First-principles data

We ran r²SCAN on Mg3Sc3Au2 (space group P-62m) (on the lattice of Mg3Sc3Rh2) and found that its resistivity from phonons at 300 K (in the basal plane) is 58.31 μΩ cm, its resistivity from phonons at 300 K (along c) is 26.27 μΩ cm, its electron-phonon coupling constant λ is 0.543 and its electrons' mean free path at 300 K is 4.557 nm.
When tetragonal KSrBi (space group P4/nmm) is calculated with GGA-PBEsol, the volume is 44.6 Å³ per atom.
We ran vdW-DF2 on Ag2CdSnSTe3 (space group Cm) and found that its volume is 35.3 Å³ per atom.
We ran GGA-PBEsol on CdHgBe4S6 (space group P3m1) (remark: without LO-TO splitting) and found that its highest zone-center phonon frequency is 641 cm⁻¹.
We ran r²SCAN on tetragonal W2NbAl (space group P4_2/mmc) and found that its resistivity from phonons at 300 K (in the basal plane) is 61.93 μΩ cm, its resistivity from phonons at 300 K (along c) is 41.00 μΩ cm, its electron-phonon coupling constant λ is 0.349 and its electrons' mean free path at 300 K is 6.105 nm.
We ran GGA-PBEsol on HfTiO4 (space group I41md) (+3.6% uniaxial strain along [001], other dimensions held) and found that its energy relative to the unstrained cell is 21.05 meV/atom and its uniaxial stress, positive in tension is 15.77 GPa.
When rhombohedral CuGaW2O6 (space group R3) is calculated with rVV10+U, the density of states within about 0.2 eV of the Fermi level is 0.527 states/eV per atom.
When tetragonal Al4NPAs2 (space group P-42m) ((001) plane strained biaxially by +2%) is calculated with GFN1-xTB (tight binding), the lowest optical phonon at the zone centre (negative if imaginary) is 80.22 cm⁻¹.
When HgMg2S2Se (space group R3m) is calculated with HISS+SOC (remark: without LO-TO splitting), the highest zone-center phonon frequency is 347 cm⁻¹.
When tetragonal Ni2GaAl (space group P4/mmm) is calculated with GGA-PBEsol, the density of states within about 0.2 eV of the Fermi level is 0.429 states/eV per atom, the mean Fermi velocity is 6.927 10⁵ m/s, the Drude plasma energy (mean over directions) is 7.178 eV, the Drude plasma energy (in the basal plane) is 7.319 eV, the Drude plasma energy (along c) is 6.887 eV and the resistivity times mean free path, ρλ (mean over directions) is 7.268 10⁻¹⁶ Ω m².
When trigonal ZrPt3S8 (space group P-3m1) is calculated with DD-PBE0, the calculated band gap is 1.22 eV.
We ran r²SCAN on cubic MgCuP (space group F-43m) and found that its formation energy is -0.46 eV per atom.
When tetragonal CrAu2Pd (space group P4/mmm) is calculated with GGA-PBEsol, the formation energy is 0.00 eV per atom.
When BeCdSeTe (space group Pmm2) is calculated with HSE, the calculated band gap is 1.84 eV.
When tetragonal CaTl2GeSe4 (space group I-42m) is calculated with BEEF-vdW, the calculated smallest direct gap is 1.029 eV.
We ran mBJ on rhombohedral Na2TaBiO6 (space group R3) ((10-10) plane strained biaxially by -0.8%) and found that its calculated smallest direct gap is 2.719 eV.
In experiments on AlN (F-43m), the smallest direct gap is 5.93 eV (film, spectroscopic ellipsometry). When cubic AlN (space group F-43m) (uniaxially strained by -3% along [110]) is calculated with HSE, the calculated smallest direct gap is 5.564 eV, the energy relative to the unstrained cell is 10.66 meV/atom and the uniaxial stress, positive in tension is -11.12 GPa.
When RuAuO3 (space group Pmmm) is calculated with r²SCAN, the formation energy is -0.64 eV per atom.
When orthorhombic Cd3SeSTe (space group C222_1) is calculated with GGA-PBEsol, the bulk modulus is 50 GPa.
Measurements on GeS (Pnma) find a band gap of 1.59 eV (single crystal, room-temperature absorption). We ran HSE on rhombohedral GeS (space group R-3m) and found that its calculated band gap is 0.44 eV.
We ran RS-DDH on tetragonal Cs4Sr4P2BiAs (space group I4mm) and found that its calculated band gap is 1.92 eV.
When tetragonal HfTi5C3N3 (space group P4mm) is calculated with HSE, the calculated band gap is 0.00 eV.
When orthorhombic H2HgNCl (space group Pmma) (uniaxially strained by +0.5% along [010]) is calculated with LDA, the calculated smallest direct gap is 2.800 eV.
We ran GGA-PBEsol on Mg6SnO8 (space group Fm-3m) and found that its calculated smallest direct gap is 3.785 eV.
When tetragonal Ru2NiAl3 (space group P4/mmm) is calculated with r²SCAN, the volume is 12.8 Å³ per atom.
We ran r²SCAN on hcp Al and found that its lowest optical phonon at the zone centre (negative if imaginary) is 162.6 cm⁻¹.
We ran mTASK on rhombohedral BaAl2PbO6 (space group R-3) and found that its mean electron effective mass is 0.74 electron masses.
We ran HSEsol on rhombohedral Ru2CO (space group R3m) and found that its calculated smallest direct gap is 1.223 eV.
When triclinic LiZnInSe3 (space group P1) is calculated with HSE, the lattice constant a is 13.76 Å, the lattice constant b is 4.126 Å, the lattice constant c is 5.885 Å, the density is 4.661 g/cm³, the mean distance to the nearest neighbour is 2.485 Å and the mean distance from Zn to its 4 nearest neighbours is 2.482 Å.
We ran GGA-PBEsol on MoPd3Zn2 (space group P4/mmm) and found that its formation energy is -0.38 eV per atom.
When chalcopyrite CuBSe2 (uniaxially strained by +1.5% along [110]) is calculated with GGA-PBEsol (remark: without LO-TO splitting), the highest zone-center phonon frequency is 585 cm⁻¹.
We ran LDA (VWN) on tetragonal Ta3Ni2 (space group I4/mmm) and found that its calculated band gap is 0.00 eV.